PET-OMat-S (machine-learned potential) predicts that FeCo$_{3}$Ni$_{4}$ (space group Immm) has a lowest optical-branch frequency at the BZ center (negative for an imaginary mode) of 148.4 1/cm.
r2SCAN gives Zr$_{2}$InTe$_{4}$ (space group P2/m) a unit cell dimension a of 6.966 Å, a lattice constant b of 4.017 Å, a lattice parameter c of 8.532 Å, a density ρ of 5.619 g/cm³, an average nearest-neighbor distance of 2.984 Å and a β angle of the conventional unit cell of 91.14 degrees.
WC gives Fe$_{3}$In (space group Fm$\bar{3}$m) a volume per atom of 13 Å³ per atom.
LDA gives an ultrathin sheet of PbFI (uniaxial strain of -1% in the sheet plane, transverse to the shortest primitive vector) a strain energy of 0.411 meV atom⁻¹ and a uniaxial stress (tension positive) of -0.486 N/m.
LDA predicts that C5H3IN2O2 (space group P1) (at 4 GPa) has a volume per atom of 10 Å³ per atom.
r2SCAN predicts that InCuSc2O4 (space group P-6m2) has a volume per atom of 14 Å³ per atom.
r2SCAN predicts that La$_{2}$PdPtIn$_{2}$N$_{2}$ (space group P2$_{1}$/m) has a volume per atom of 20 Å³ per atom.
PBEsol gives CoIn3 (space group P42/mnm) (+1.6% biaxial strain in the (100) plane) a volume per atom of 20 Å³ per atom. In the lab, unstrained CoIn3 (P42/mnm) shows a volume of 20.68 Å³/atom (diffraction).
PET-MAD-S 1.6 (machine-learned potential) gives Sn$_{7}$S$_{6}$Se (space group R$\bar{3}$) (under biaxial strain of +2.25% in the (11$\bar{2}$0) plane) a volume per atom of 26 Å³ per atom.
WC gives ScCoC (space group P4$_{2}$/mmc) (non-spin-polarized) a N(E) within ~0.4 eV of E$_{F}$ of 0.675 states/eV per atom.
r²SCAN+D3(BJ) predicts that C10H24N2O4 (space group C2/m) (remark: doubtful: it includes the strain energy of another functional's geometry) has a formation energy from the elements of -0.4 eV/atom.
PBEsol gives Pd$_{4}$InSn$_{2}$Sb (space group Pmm2) (in the unit cell of Ni$_{4}$InSn$_{2}$Sb) a B$_{0}$ of 245 GPa.
PBEsol gives ordered Ge$_{0.125}$Si$_{0.875}$ (space group Cm) (under biaxial strain of -0.8% in the (010) plane) an electron effective mass m* of 0.26 m_e.
PBEsol gives Sc3FeS6 (space group R-3) a B$_{0}$ of 81 GPa.
PET-MAD-S 1.6 (machine-learned potential) gives TiNb$_{2}$Mo$_{3}$ (space group Cmmm) a formation energy from the elements of -0.1 eV/atom.
EAM (force field) predicts that Ta2Mo5 (space group C2/m) (remark: without LO-TO splitting) has a highest phonon wavenumber at q = 0 (without LO–TO splitting) of 247 1/cm.
r2SCAN gives SnVPt2Se8 (space group P2/m) a N(E) within ~0.4 eV of E$_{F}$ of 0.290 states/eV per atom, a spin polarization P close to the Fermi level of 43.06 % and a maximum atom-resolved spin moment of 1.619 Bohr magnetons.
PBEsol gives In$_{3}$B$_{2}$NAs$_{4}$ (space group Imm2) a formation energy from the elements of 0.3 eV/atom.
PBEsol gives Al$_{4}$SiC$_{4}$ (space group P6$_{3}$mc) an elastic stiffness c33 of 387.1 GPa, an elastic stiffness c44 of 109.2 GPa, a Poisson's ratio ν$_{H}$ in the Hill approximation of 0.212, a longitudinal wave speed c$_{L}$ in a polycrystal of 10.61 km/s, a transverse sound velocity v$_{t}$ of the polycrystalline aggregate of 6.417 km/s and an elastic Debye temperature θ$_{D}$ of 943.1 K.
HSE06 predicts that BaAgZn$_{2}$ (space group R$\bar{3}$m) has a N(E) within ~0.2 eV of E$_{F}$ of 0.497 states/eV per atom, an average Fermi velocity of 6.696 10⁵ m/s, a Hill-averaged shear modulus G$_{H}$ of 13.05 GPa, a Young's modulus (Voigt–Reuss–Hill average) of 35.01 GPa, an elastic stiffness c11 of 80.75 GPa and an elastic stiffness c12 of 31.70 GPa.
WC predicts that La$_{2}$PdAs$_{2}$ (space group P6$_{3}$/mmc) (under 1.5 GPa pressure) has a N(E) within ~0.2 eV of E$_{F}$ of 0.233 states/eV per atom.
MACE-MPA-0 (machine-learned potential) gives Li$_{2}$MgSnS$_{4}$ (space group I$\bar{4}$) a volume per atom of 23 Å³ per atom.
PBEsol+U+SOC gives BeZnO$_{2}$ (space group I$\bar{4}$2d) a calculated electronic band gap of 3.1 eV.
BEEF-vdW gives PdLi$_{4}$ (space group Immm) a formation energy from the elements of -0.2 eV/atom.
SOGGA gives Cu$_{2}$Co$_{2}$TeO$_{6}$ (space group C2/m) a N(E) within ~0.4 eV of E$_{F}$ of 0.575 states/eV per atom, a spin polarization P close to the Fermi level of -50.00 % and a maximum atom-resolved spin moment of 2.444 Bohr magnetons.
MACE-MPA-0 (machine-learned potential) gives TlAlPAs (space group Pmm2) a formation energy from the elements of -0.1 eV/atom.
HISS predicts that Mn$_{2}$N (space group P6$_{3}$/mmc) (remark: without LO-TO splitting) has a highest phonon wavenumber at q = 0 (without LO–TO splitting) of 662 1/cm.
r2SCAN gives C$_{7}$H$_{4}$NiO$_{2}$S$_{7}$ (space group C2/c) (under 1 GPa pressure) an electron effective mass m* of 3.79 m_e.
PET-OMat-S (machine-learned potential) gives CsNa$_{2}$Sb (space group R$\bar{3}$m) an elastic stiffness c44 of 4.00 GPa, a Poisson's ratio ν$_{H}$ in the Hill approximation of 0.201, a longitudinal wave speed c$_{L}$ in a polycrystal of 2.505 km/s, a transverse sound velocity v$_{t}$ of the polycrystalline aggregate of 1.533 km/s and an elastic Debye temperature θ$_{D}$ of 146.7 K.
SevenNet-0 (machine-learned potential) predicts that MgIn2Se2Te2 (space group C2) has a formation energy from the elements of -0.6 eV/atom.
SevenNet-0 (machine-learned potential) predicts that MgBeHg$_{4}$Se$_{6}$ (space group P3m1) has a lowest optical-branch frequency at the BZ center (negative for an imaginary mode) of 15.12 1/cm.
PET-OMat-S (machine-learned potential) predicts that PbZn$_{5}$Se$_{4}$Te$_{2}$ (space group P3m1) has a volume per atom of 28 Å³ per atom.